First-principles data

Compound	Space group	Method	Result	experiment
Co₂Ni	Immm	r2SCAN meta-GGA	magnetization M 1.4 μB per atom	-
MoO3	P212121	r2SCAN meta-GGA	G-modulus 35 GPa; Young's modulus (Y) 83 GPa	-
tetragonal SrTiO₃	-	r2SCAN+U	theoretical lowest direct bandgap 2.49 eV	band gap 3.26 eV (perovskite, single crystal, 3 K, optical absorption)
Nb₁₁ReSi₂₄	C222	r2SCAN meta-GGA	atomic volume 14 A^3/atom	-